{"compound": "double perovskite K2AgSbCl6", "method": "DFT (PBEsol)", "volume per atom [Å3/atom]": 29}
{"compound": "monoclinic Pd1 S1 Se1", "space_group": "#14", "method": "DFT (PBEsol)", "mean nearest-neighbour (NN) distance of palladium for a coordination number of 4 [angstrom]": 2.381}
{"compound": "Mg8SiGe3", "space_group": "Pm-3m", "method": "PET-OMat-S (machine-learned potential)", "bulk elastic modulus [GPa]": 56}
{"compound": "Cl1 K1 O3", "system": "(010) thin film, with a thickness of about 11 Å", "method": "r2SCAN meta-GGA", "valence band maximum below the vacuum level [eV]": 7.1}
{"compound": "LaLuO3", "space_group": "P3m1", "method": "DFT (PBE)", "a [angstrom]": 3.764, "c [angstrom]": 5.996}
{"compound": "Rb2AlGaO4", "space_group": "I-4m2", "method": "DFT (PBE)", "calculated VBM–CBM gap [eV]": 3.1}
{"compound": "jadeite (NaAlSi2O6)", "method": "DFT (PBEsol)", "m_e* [m_e]": 0.43}
{"compound": "B20 NiSi", "space_group": "P213", "system": "(001) surface, 4.5 Å film", "method": "DFT-LDA", "work function [eV]": 4.9, "experiment": "NiSi (Pnma): work function 4.82 eV"}
{"compound": "orthorhombic Ca2 Ga1 Sn1", "space_group": "#38", "method": "PET-OMat-S (machine-learned potential)", "volume per atom [Å3/atom]": 29}
{"compound": "hexagonal ordered Sn0.5Ge0.5(10-10) surface", "space_group": "#194", "system": "7.1 Å thick layer", "method": "r2SCAN meta-GGA", "work function [eV]": 4.5}
{"compound": "rhombohedral B1 P1 Ta2", "space_group": "#166", "system": "neutral C in an interstitial position, 28-atom supercell", "method": "r2SCAN+D3(BJ)", "DOS within ~0.4 eV of E_F [states/eV per atom]": 0.331}
{"compound": "cubic ordered PbSe0.75S0.25", "space_group": "#221", "method": "PET-OMat-S (machine-learned potential)", "volume per atom [Å3/atom]": 29}
{"compound": "marcasite-type copper diselenide(010) surface", "system": "9.3 Å thick layer", "method": "r2SCAN+rVV10", "DOS within ~0.2 eV of E_F [states/eV per atom]": 0.514}
{"compound": "MnP-type PtGe", "space_group": "Pnma", "method": "r2SCAN meta-GGA", "remark": "doubtful: it includes the strain energy of another functional's geometry", "ΔH_f [eV per atom]": -0.5, "experiment": "formation enthalpy -91 kJ/mol (by direct synthesis calorimetry)"}
{"compound": "monoclinic Ge3 N8 Si2 Sn1", "space_group": "#6", "system": "neutral N vacancy (site 4 of 8), 28-atom supercell", "method": "DFT (PBE)", "remark": "doubtful", "total spin magnetic moment of the cell [μB]": 0.499, "maximum site-projected spin moment [μB]": 0.104}
{"compound": "cubic tellurium(111) surface", "space_group": "#221", "system": "14.5 Å thick layer", "method": "DFT (PBEsol)", "remark": "doubtful", "DOS within ~0.2 eV of E_F [states/eV per atom]": 0.522}
{"compound": "Mg4ZnO5", "space_group": "R-3m", "system": "Al substituting for Mg (site 2 of 2), 1 in 16", "method": "DFT (PBEsol)", "remark": "doubtful", "total spin magnetic moment of the cell [μB]": 0.126, "maximum site-projected spin moment [μB]": 0.030}
{"compound": "MoGe2", "space_group": "Pnma", "system": "(010) surface, 5.2 Å film", "method": "DFT (PBE)", "surface energy σ [J/m2]": 1.7}
{"compound": "monoclinic ordered Sn0.5Si0.5O2(010) surface", "space_group": "#7", "system": "10.7 Å thick layer", "method": "HSE06@PBE", "valence band maximum below the vacuum level [eV]": 9.3}
{"compound": "hexagonal Ag1 Co1(11-20) surface", "space_group": "#187", "system": "9.3 Å thick layer", "method": "DFT (PBEsol)", "total magnetic moment per atom [Bohr magnetons per atom]": 0.9}
{"compound": "β-moly disilicide", "method": "r2SCAN meta-GGA", "a [angstrom]": 4.584, "c [angstrom]": 6.576, "mass per unit volume [g/cm3]": 6.332, "avg. NN distance r_NN [angstrom]": 2.555, "shortest interatomic distance d_min [angstrom]": 2.549, "experiment": "a = 4.596, c = 6.55 Å (β, CrSi2 type), density 6.29 g/cm³ (C40, hexagonal, X-ray)"}
{"compound": "monoclinic Al2 Ga1 Li3 O6", "space_group": "#12", "method": "PBE+D3", "volume per atom [Å3/atom]": 8}
{"compound": "orthorhombic Gd1 Sc1 Si2(110) surface", "space_group": "#38", "system": "8.4 Å thick layer", "method": "r2SCAN meta-GGA", "total magnetic moment per atom [Bohr magnetons per atom]": 1.9}
{"compound": "HfTiGa4", "space_group": "I-4m2", "method": "DFT (PBE)", "DOS within ~0.4 eV of E_F [states/eV per atom]": 0.389}